First-principles data

PbGeSe3 in #156, +3% biaxial strain in the (0001) plane, other dimensions held
functional: rVV10
density of states within about 0.2 eV of the Fermi level: 0.539 states/eV per atom
mean in-plane stress, positive in tension: 2.537 GPa

Mn2AuZn in #123, -0.75% uniaxial strain along [001]
functional: PBE
net moment: 0.00 μB per atom

YSc4AlN6 in #99
functional: PBEsol
volume: 11.4 Å³ per atom

AgCuNiIn in #216
functional: PBEsol
lowest optical phonon at the zone centre (negative if imaginary): 142.9 cm⁻¹

In2SeS in #187
functional: r2SCAN+rVV10
lowest optical phonon at the zone centre (negative if imaginary): 19.27 cm⁻¹

ZnSiCS in #156, on the lattice of CdSiCS
functional: RPBE
hole mass (harmonic mean over directions): 0.387 m_e

MgCoO2 in P4/mmm
functional: PBEsol
density: 4.970 g/cm³
mean distance to the nearest neighbour: 1.964 Å
lattice constant a: 3.688 Å
lattice constant c: 2.830 Å
mean distance from the Co site to its 4 nearest neighbours: 1.844 Å

Zr2Ti2Pt3Si5 in #5, on the lattice of Zr2Ti2Ge3Si5
functional: r2SCAN
mean distance to the nearest neighbour: 2.573 Å
mean distance from the Pt site to its 14 nearest neighbours: 2.957 Å

GeHf5N8 in #166
functional: PET-MAD-S 1.6 (machine-learned potential)
elastic constant C44: 70.18 GPa
Poisson's ratio (Hill average): 0.314
longitudinal speed of sound in a polycrystal: 5.847 km/s
transverse speed of sound in a polycrystal: 3.045 km/s
elastic Debye temperature: 435.7 K

SrCaNbTiO6 in #216
functional: PBE
density: 4.812 g/cm³
mean distance to the nearest neighbour: 2.148 Å
lattice constant a: 7.953 Å

Al5GaN6 in #157, -3% uniaxial strain along [0001]
functional: PBEsol
static permittivity: 8.8

HfS2 (hafnium disulfide) in #164, on the lattice of HfSe2
functional: PBE+D3(BJ)
remark: without LO-TO splitting
top optical phonon: 308 cm⁻¹
experiment: unstrained HfS2 (1T, P-3m1): highest zone-centre phonon = 340.2 cm⁻¹ (300 K, Raman scattering)

WMoS2Se2 in #187, +0.5% biaxial strain in the (0001) plane
functional: r2SCAN+D3(BJ)
lowest optical phonon at the zone centre (negative if imaginary): 28.04 cm⁻¹

HfZr3O8 in #6, +2.4% biaxial strain in the (001) plane
functional: HSE06@PBE
calculated smallest direct gap: 6.307 eV

K4Cl3Br in #47
functional: LAK
hole mass (harmonic mean over directions): 1.017 m_e

MnFe2 in #164, +0.75% biaxial strain in the (0001) plane
functional: WC
density of states within about 0.2 eV of the Fermi level: 1.276 states/eV per atom
mean Fermi velocity: 2.704 10⁵ m/s
spin polarisation near the Fermi level: 51.26 %
largest spin moment on one atom: 2.094 μB